First-principles data

* Cs3K(TeO3)2 (P-3m1): r2SCAN+rVV10 V/N 24 Å³/atom
* CaPtGe (P213): DFT-r2SCAN D_calc 7.59 g/cm3, energy above the convex hull of competing phases 37 meV/atom, cohesion energy 4.82 eV per atom, D(E_F) 0.19 per eV per atom
* NbSe3 (P21/m): DFT-r2SCAN V/N 22 Å³/atom
* LaOs2Si2 (I4/mmm): phonons alone in PBEsol, at 300 K electron mean free path λ (300 K) 8.6 nm
* ThPaPt2 (P21/m): DFT-r2SCAN D_calc 14.59 g/cm3, cohesion energy 6.98 eV per atom, D(E_F) 0.99 per eV per atom
* Zr2GeO6 (C2): DFT-r2SCAN D_calc 5.90 g/cm3, cohesion energy 6.61 eV per atom
* TlMo3Se3 (P63/m): r2SCAN+rVV10 V/N 22 Å³/atom
* Sn2P2S6 (Pc): a switching path (energies and Berry phases in r2SCAN+rVV10) ideal polarisation reversal field 5.9 MV/cm
* Ba3Rh(CN)3 (P63/m): DFT-r2SCAN r2SCAN coherence fraction κ_C/(κ_P + κ_C) at 300 K 11 %, r2SCAN Boltzmann-transport lattice thermal conductivity anisotropy (highest/lowest direction) at 300 K 1.79, lowest principal lattice thermal conductivity at 300 K from the phonon Boltzmann equation with r2SCAN force constants 1.45 W/m·K, maximum directional lattice thermal conductivity at 300 K from the Boltzmann transport equation with r2SCAN 2.60 W/m·K, Λ at κ_cum/κ_L = 0.5 (r2SCAN phonon BTE, 300 K) 33.7 nm, Tr(κ_L)/3 of the isotopically pure material at 300 K (BTE, r2SCAN functional) 1.84 W/m·K
* zirconium tungsten molybdate (P3m1): r2SCAN+D4 V/N 16 Å³/atom
* Sr2TiGeO6 (Fm-3m): r2SCANh formation energy per atom -3.0 eV per atom
* CaYRu4Si4 (P4/mmm): isotropic Eliashberg theory in r2SCAN r2SCAN-based critical temperature within the isotropic Migdal–Eliashberg formalism 0.0 K
* LuIn5P6S24 (C2), no spin: r2SCAN+rVV10 V/N 24 Å³/atom
* Na3Cu4S4 (P2/m): r2SCAN+rVV10 D_calc 3.95 g/cm3, energy above the convex hull of competing phases 6 meV/atom, cohesion energy 3.67 eV per atom, D(E_F) 0.32 per eV per atom
* YbPb (P4/mmm): DFT-r2SCAN D_calc 11.15 g/cm3, energy above the convex hull of competing phases -18 meV/atom, cohesion energy 3.06 eV per atom, D(E_F) 0.65 per eV per atom
* NaSrP (P-62m): DD-r2SCANH with spin-orbit coupling calculated electronic band gap 2.5 eV
* lithium barium fluoride (Pm-3m): DFT-r2SCAN V/N 13 Å³/atom
* Be2ThF8 (I-4m2): DFT-r2SCAN calculated electronic band gap 7.6 eV
* Ta2V3Ga (R-3m): DFT-r2SCAN calculated electronic band gap 0.0 eV
* Bi2Ga3Te6 (P-3m1): r2SCAN+rVV10 formation energy per atom -0.3 eV per atom
* Re3N (R3m): DFT-r2SCAN D_calc 19.42 g/cm3, energy above the convex hull of competing phases 110 meV/atom, cohesion energy 6.85 eV per atom, D(E_F) 0.54 per eV per atom
* OsSe2 (Pnnm): DFT-r2SCAN D_calc 10.39 g/cm3, energy above the convex hull of competing phases 6 meV/atom, cohesion energy 4.65 eV per atom [measured: OsSe2 (Pa-3): cohesive energy 4.42 eV per atom (heats of formation)]
* antimony oxychloride (P21/m): HSE06+D3 calculated minimum vertical gap between the valence and conduction bands 3.10 eV, D_calc 4.51 g/cm3, energy above the convex hull of competing phases 22 meV/atom [measured: SbOCl (P21/c): density 4.31 g/cm³]
* defect chalcopyrite cadmium thiogallate: DD-RSH-CAM with spin-orbit coupling calculated DD-RSH-CAM direct–fundamental gap difference E_g,dir − E_g 0.00 eV
* Li4WO5 (I4): DFT-HSE06 static dielectric constant κ 20
* Na4Mg5Se5Cl4 (Pmn21): DFT-r2SCAN magnetic moment per atom 0.0 Bohr magnetons per atom
* lead metatantalate (P4/m): DFT-HSE06 calculated minimum vertical gap between the valence and conduction bands 4.44 eV, calculated E_g^SOC 4.10 eV, D_calc 8.79 g/cm3, energy above the convex hull of competing phases 21 meV/atom
* fluorite-type magnesium fluoride: r2SCAN+U V/N 10 Å³/atom [measured: MgF2 (P42/mnm): volume 10.73 Å³/atom (diffraction)]
* CsNa(BF4)2 (R-3): DFT-r2SCAN D_calc 2.99 g/cm3, energy above the convex hull of competing phases 5 meV/atom, cohesion energy 4.98 eV per atom
* sodium yttrium pyrophosphate (P21): at 0 K, r2SCAN largest clamped electro-optic coefficient 1.51 pm/V, maximum clamped n³r/ε (ε along the applied field) 0.81 pm/V, maximum clamped electro-optic figure of merit n³r 6.0 pm/V
* Pb2MgF6 (P-3m1): r2SCAN+rVV10 D_calc 7.94 g/cm3, energy above the convex hull of competing phases 52 meV/atom, cohesion energy 4.46 eV per atom
* Ca2Ga2O2Se3 (P-3m1): r2SCAN+rVV10 (remark: or more) hole effective mass in the heaviest direction 50 m₀